First-principles data

Q: What does DFT-LDA give for CH7N7O4 in Pc, #7 (external pressure of 4.5 GPa)?
A: The atomic volume is 7.3 Å^3/atom.
In experiments on CH7N7O4 (Pc) at ambient pressure, the volume is 9.59 Å³/atom (293 K, diffraction).

Q: What does r²SCAN+rVV10 give for In2Co in Fddd, #70 (external pressure of 10 GPa)?
A: The atomic volume is 16.4 Å^3/atom.
Experiment gives In2Co (Fddd) at ambient pressure a volume of 18.46 Å³/atom (diffraction).

Task: estimate the HSE06 hybrid DFT result for CaFeSb2O6 in R3 (remark: doubtful: the cell isn't fully relaxed).
Answer: atomic volume 13.8 Å^3/atom

Task: estimate the Tersoff (force field) result for SiGe4 in R-3m (+2% biaxial strain in the (11-20) plane).
Answer: atomic volume 22.7 Å^3/atom

Q: What does r²SCAN+D4 give for MgS (magnesium sulfide) in P63mc, #186 (initial space group P63mc)?
A: The atomic volume is 22.5 Å^3/atom.
Experiment gives MgS (Fm-3m) a volume of 17.61 Å³/atom (diffraction).

Task: estimate the DFT (PBEsol) result for NiIr8 in I4/mmm, #139 (biaxial ε∥ = +2%, (110) plane).
Answer: atomic volume 14.1 Å^3/atom

Task: estimate the TPSS result for CsCl-type strontium telluride (external pressure of 1 GPa).
Answer: atomic volume 33.2 Å^3/atom

Q: What does DFT (PBEsol) give for cubic germanium telluride (external pressure of 2 GPa)?
A: The atomic volume is 25.0 Å^3/atom.
When GeTe (Fm-3m) at ambient pressure is measured, the volume is 27.16 Å³/atom (diffraction).

Task: estimate the MACE-MPA-0 (machine-learned potential) result for Zn4Co5Ta in P4/mmm, #123.
Answer: atomic volume 12.6 Å^3/atom

Task: estimate the OFR2 result for Mg3Y3PtCu2 in P-62m (at 8 GPa).
Answer: atomic volume 19.0 Å^3/atom

Q: What does r2SCAN meta-GGA give for AuCsSe2 in P4/mbm, #127 (external pressure of 2 GPa)?
A: The atomic volume is 30.4 Å^3/atom.

Task: estimate the PET-OMat-S (machine-learned potential) result for CrZnO2 in Cmmm, #65 (remark: doubtful: it relaxed to a cell whose proportions differ from the given one's by over 8%).
Answer: atomic volume 11.0 Å^3/atom

Task: estimate the HSE06+D3 result for C16H4Cl4N4 in P-1 (at 1 GPa).
Answer: atomic volume 12.2 Å^3/atom
Measurements on C16H4Cl4N4 (P-1) at ambient pressure find a volume of 12.89 Å³/atom (296 K, diffraction).

Task: estimate the DFT (PBEsol) result for Nb3Ir3Ge2Si in P-62m.
Answer: atomic volume 15.1 Å^3/atom

Task: estimate the HSE06 hybrid DFT result for Ni2Ru3Mo5 in Cm, #8 (external pressure of 2.5 GPa).
Answer: atomic volume 13.7 Å^3/atom

Q: What does MACE-MPA-0 (machine-learned potential) give for InCsCl3 in Pm-3m, #221?
A: The atomic volume is 33.0 Å^3/atom.

Q: What does DFT (PBEsol) give for Sn3NiEu in I4mm, #107 (biaxial ε∥ = +0.8%, (001) plane)?
A: The atomic volume is 23.4 Å^3/atom.

Q: What does MACE-MPA-0 (machine-learned potential) give for VNb4C3 in P63/mmc, #194?
A: The atomic volume is 13.0 Å^3/atom.

Q: What does PET-OMAD-S (machine-learned potential) give for PtCuAl in Imma?
A: The atomic volume is 13.2 Å^3/atom.

Q: What does SevenNet-l3i5 (machine-learned potential) give for Sn3PdRh2La2 in Amm2, #38 (biaxial ε∥ = +2%, (001) plane)?
A: The atomic volume is 24.1 Å^3/atom.

Task: estimate the PET-MAD-S 1.6 (machine-learned potential) result for PtBa4 in Pm-3m, #221.
Answer: atomic volume 50.7 Å^3/atom

Task: estimate the PET-OMat-S (machine-learned potential) result for AuCoBa2 in R3m, #160.
Answer: atomic volume 37.9 Å^3/atom

Task: estimate the PET-OMat-S (machine-learned potential) result for Cu5Co2Ni5 in C2/m.
Answer: atomic volume 11.2 Å^3/atom

Task: estimate the DFT (PBEsol) result for MgRh6Pd in C2/m.
Answer: atomic volume 14.0 Å^3/atom